Simulation summary

ZnHf2C (P6_3/mmc) by DFT-r2SCAN -> bulk modulus K 133 GPa
NiHf2Si2 (C2/m) by DFT-r2SCAN -> bulk modulus K 176 GPa
Zn5Rh (Immm) by DFT-r2SCAN -> bulk modulus K 135 GPa
Li5Cu6P8O28 (P-1) by r2SCAN+U -> bulk modulus K 82 GPa
Ru5Zr2Si3 (R-3m) by DFT-r2SCAN -> bulk modulus K 241 GPa
MnLaSbO6 (P312) by DFT-r2SCAN -> bulk modulus K 152 GPa
double perovskite TiCa2SiO6 by DFT-r2SCAN -> bulk modulus K 218 GPa [experiment: bulk modulus 185 GPa (in situ X-ray diffraction equation of state)]
Sn2TiO6 (P4_2/mnm) by DFT-r2SCAN -> bulk modulus K 217 GPa